Simulation summary

With PET-MAD-S 1.6 (machine-learned potential), we obtain for 2H-copper(I) aluminate (space group P6₃/mmc, no. 194) (under an applied pressure of 8 GPa) a mean lattice thermal conductivity at 300 K of 75.87 W/(m K), a lattice thermal conductivity across the c axis at 300 K of 75.02 W/(m K), a lattice thermal conductivity along the c axis at 300 K of 77.58 W/(m K) and a mean lattice thermal conductivity at 300 K with a single isotope of each element of 77.41 W/(m K). In the lab, CuAlO2 (delafossite, R-3m) at ambient pressure shows a thermal conductivity of 3.5 W/(m K) (298 K) and a thermal conductivity of 3.5 W/(m K) (298 K, bulk material).

With GGA-PBEsol, we obtain for Hf₂Mo (space group P-3m1, no. 164) a lowest optical phonon at the zone centre (negative if imaginary) of 31.28 cm⁻¹.

Calculations on B11 TiAu with r²SCAN yield a density of states within about 0.2 eV of the Fermi level of 0.497 states/eV per atom, a mean Fermi velocity of 4.335 10⁵ m/s, a shear modulus (Hill average) of 67.54 GPa, a Young's modulus (Hill average) of 177.0 GPa, a Poisson's ratio (Hill average) of 0.310 and a longitudinal speed of sound in a polycrystal of 4.514 km/s.

With GGA-PBEsol, we obtain for Ba4Pt (space group P2/m) (remark: without LO-TO splitting) a highest zone-center phonon frequency of 108 cm-1.

With HISS, we obtain for NaCuHgSnSe₄ (space group I-4, no. 82) a volume of 27.3 Å³/atom.

With rSCAN, we obtain for Pt₂CuSi (space group P4/mmm, no. 123) (remark: doubtful: it includes the strain energy of another functional's geometry) a formation energy of -0.33 eV/atom.

With DD-RSH-CAM+SOC, we obtain for CdAg₂SnS₄ (space group I-4, no. 82) a theoretical smallest direct gap of 1.821 eV.

Calculations on Zn₃Al₂Te₆ (space group R3, no. 146) with MACE-MPA-0 (machine-learned potential) (remark: without LO-TO splitting) yield a highest zone-center phonon frequency of 297 cm-1.

With GGA-PBEsol, we obtain for kesterite Cu₂ZnGeTe₄ ([100] axis strained by +2%, remaining dimensions unchanged) (remark: without LO-TO splitting) a highest zone-center phonon frequency of 206 cm-1.

Calculations on Hf2TiSe6 (space group R-3) (+3% biaxial strain in the (0001) plane) with HSE06+D3(BJ) yield a volume of 23.7 Å³/atom.

With PET-MAD-S 1.6 (machine-learned potential), we obtain for RbLa₂TlSe₄ (space group P-6m2, no. 187) a formation energy of -1.89 eV/atom.

Calculations on Ba3PtO4 (space group I4/mmm) with MACE-MPA-0 (machine-learned potential) (remark: without LO-TO splitting) yield a highest zone-center phonon frequency of 520 cm-1.

Calculations on TiVSn2O8 (space group Immm) with mBEEF yield a largest spin moment on one atom of 1.072 μB.

Calculations on Heusler TiCo₂Al (space group Fm-3m, no. 225) with SOGGA yield a density of states within about 0.2 eV of the Fermi level of 0.498 states/eV per atom, a mean Fermi velocity of 3.007 10⁵ m/s, a spin polarisation near the Fermi level of 54.44 % and a largest spin moment on one atom of 0.559 μB. Measurements on it find an ordered moment of 0.35 μB (for Co).

Calculations on ruthenium oxide (RuO₂) (space group Pa-3, no. 205) with r²SCAN yield a density of states within about 0.4 eV of the Fermi level of 0.518 states/eV per atom.

With r²SCAN, we obtain for MnZn₅ (space group Cmmm, no. 65) a lowest optical phonon at the zone centre (negative if imaginary) of 119.8 cm⁻¹.

Calculations on WNbSiGe (space group Pmm2, no. 25) with GGA-PBEsol yield a density of states within about 0.2 eV of the Fermi level of 0.519 states/eV per atom, a shear modulus (Hill average) of 56.10 GPa, a Young's modulus (Hill average) of 153.2 GPa, a Poisson's ratio (Hill average) of 0.366, a longitudinal speed of sound in a polycrystal of 5.147 km/s and a transverse speed of sound in a polycrystal of 2.368 km/s.

With TPSS, we obtain for CoNiAl₂ (space group Cm, no. 8) (in the unit cell of PtNiAl₂) a theoretical band gap of 0.00 eV.

Calculations on InAuSn (space group I4/mmm, no. 139) with r²SCAN yield a density of states within about 0.2 eV of the Fermi level of 0.425 states/eV per atom.

Calculations on yttrium indium oxide (YInO₃) (space group Pnma, no. 62) (under an applied pressure of 4.5 GPa) with HISS+SOC yield a theoretical smallest direct gap of 5.545 eV.

Calculations on Sc₂NbB₆ (space group P6/mmm, no. 191) with LDA yield a formation energy of -0.99 eV/atom.

With PBEsol+D3, we obtain for KGeSb (space group P6₃mc, no. 186) a volume of 30.5 Å³/atom.

Calculations on Au3VSe4 (space group P-43m) with r²SCAN yield a volume of 27.2 Å³/atom.

With HISS, we obtain for Ca4Pd (space group Pm-3m) a Poisson's ratio (Hill average) of 0.246, a longitudinal speed of sound in a polycrystal of 4.373 km/s, a transverse speed of sound in a polycrystal of 2.539 km/s and an elastic Debye temperature of 248.9 K.

Calculations on SrAuLiSi₂ (space group I-4m2, no. 119) with r²SCAN+SOC yield a density of states within about 0.2 eV of the Fermi level of 0.326 states/eV per atom.

With PET-OMAD-S (machine-learned potential), we obtain for B₄PAs₂Sb (space group Pmm2, no. 25) a shear modulus (Hill average) of 100.5 GPa, a Young's modulus (Hill average) of 240.9 GPa, a Poisson's ratio (Hill average) of 0.198, a Vickers hardness (empirical estimate) of 15.18 GPa, a longitudinal speed of sound in a polycrystal of 7.219 km/s and a transverse speed of sound in a polycrystal of 4.429 km/s.

With r²SCAN, we obtain for TaNb₄W (space group C2/m, no. 12) a volume of 17.6 Å³/atom.

With PET-OMAD-S (machine-learned potential), we obtain for TlInBr₃ (space group R3, no. 146) an elastic constant C44 of 9.09 GPa, a highest zone-centre vibration of the computed cell of 157.3 cm⁻¹, a Poisson's ratio (Hill average) of 0.366, a longitudinal speed of sound in a polycrystal of 2.177 km/s, a transverse speed of sound in a polycrystal of 1.000 km/s and an elastic Debye temperature of 102.2 K.

Calculations on CdYAsSe (space group R3m, no. 160) with GGA-PBEsol yield a formation energy of -0.76 eV/atom.

With optB88-vdW, we obtain for HfTi₂Ga (space group P4/mmm, no. 123) a volume of 17.5 Å³/atom.

With r²SCAN+D3(BJ), we obtain for ZrSn₂S₃Se₃ (space group P3m1, no. 156) ((0001)-plane biaxial strain: -1%) a volume of 24.2 Å³/atom.

Calculations on AlBP₂ (space group Pmn2₁, no. 31) with LDA yield a theoretical band gap of 0.45 eV.